Simulation summary

At the r²SCAN level, Be2Si2SbAs3 in P1 shows a volume per atom of 20.3 Å^3/atom.
At the r²SCAN level, Ni₄GeSi in Pnma, No. 62 shows a volume per atom of 11.4 Å^3/atom.
According to r²SCAN, Rb₂Ir₃Ge₂As in Cmcm, No. 63 has a volume per atom of 24.0 Å^3/atom.
At the r²SCAN+rVV10 level, CsY₂Zr₂NbN₆ in P3̄m1, No. 164 shows a volume per atom of 14.2 Å^3/atom.
According to B3LYP, Cu₁₆Zn₈ThGe₇S₃₂ in Cm, No. 8 has a volume per atom of 20.1 Å^3/atom.
According to r²SCAN, potassium tetrahydridozincate in Pnma, No. 62 has a volume per atom of 16.2 Å^3/atom.
At the r²SCAN level, ZrNi₄Sn intermetallic in F4̄3m, No. 216 shows a volume per atom of 13.5 Å^3/atom.
According to r²SCAN, Co₁₆Si₁₅As in R3, No. 146 has a volume per atom of 10.9 Å^3/atom.
At the r²SCAN level, the copper protactinium oxide CuPaO₄ in I4/mcm, No. 140 shows a volume per atom of 11.6 Å^3/atom.
According to r²SCAN+rVV10, the gallium aluminum antimonide GaAl₄Sb₅ in Cmc2₁, No. 36 has a volume per atom of 29.0 Å^3/atom.
At the r²SCAN level, the barium calcium oxide BaCa₄O₅ in R3̄m, No. 166 shows a volume per atom of 15.1 Å^3/atom.
At the r²SCAN+U level, Sr6MgFe2WO14 in C2 shows a volume per atom of 12.9 Å^3/atom.
According to r²SCAN+rVV10, NaBeSi3P5 in C2/c has a volume per atom of 19.0 Å^3/atom.
According to r²SCAN+rVV10, copper chromium thiophosphate in P2₁/c, No. 14 has a volume per atom of 19.7 Å^3/atom. In the lab, CuCrP2S6 (Pc) shows a volume of 19.53 Å³/atom (diffraction).
According to r²SCAN, Pd₂AsP₂Se in P2₁2₁2, No. 18 has a volume per atom of 18.5 Å^3/atom.
At the r²SCAN level, the gallium rhodium oxide GaRh₃O₆ in R3̄, No. 148 shows a volume per atom of 10.4 Å^3/atom.
According to r²SCAN, the sodium zinc sulfide Na₄Zn₃S₅ in Pnma, No. 62 has a volume per atom of 19.7 Å^3/atom.
According to r²SCAN, CaAg₃HfTa₃O₁₂ in R3c, No. 161 has a volume per atom of 12.3 Å^3/atom.
According to r²SCAN, NbCuAg in Cmme has a volume per atom of 15.7 Å^3/atom.
According to r²SCAN, the cesium gadolinium fluoride CsGdF₄ in Pnma, No. 62 has a volume per atom of 16.6 Å^3/atom.
At the r²SCAN+U level, Ca7Mn8Si17O48 in P1 shows a volume per atom of 11.7 Å^3/atom.
At the r²SCAN+D4 level, Zr2GeTe2 in P-3c1 shows a volume per atom of 27.4 Å^3/atom.
At the r²SCAN level, Fe2NiSi3 in P212121 shows a volume per atom of 10.9 Å^3/atom.
At the r²SCAN level, Ba₂Ca₃Si₂N₆ in C2/m, No. 12 shows a volume per atom of 16.2 Å^3/atom.
At the r²SCAN level, Ag₂HgGeSe₂S₂ in C2, No. 5 shows a volume per atom of 24.8 Å^3/atom.
At the r²SCAN level, Sc3ZrAs4 in Pm-3m shows a volume per atom of 20.4 Å^3/atom.
According to r²SCAN, Ti₄PdZnGa₁₀ intermetallic in Immm, No. 71 has a volume per atom of 15.1 Å^3/atom.
At the r²SCAN level, Ca₃Al intermetallic in Pm3̄m, No. 221 shows a volume per atom of 31.9 Å^3/atom.
At the r²SCANh level, Cu2ZnSiO4 in Pc shows a volume per atom of 11.1 Å^3/atom.
At the rev-vdW-DF2 level, RuIr₈(NH₃)₂(AsS)₈(S₂) in P2₁/c, No. 14 shows a volume per atom of 14.3 Å^3/atom.
According to r²SCAN, the yttrium nickel silicide YNi₂Si₂ in I4/mmm, No. 139 has a volume per atom of 14.8 Å^3/atom. In the lab, it shows a volume of 14.97 Å³/atom (diffraction).
At the r²SCAN level, Hf₄Si₃As₅ in Pm, No. 6 shows a volume per atom of 17.9 Å^3/atom.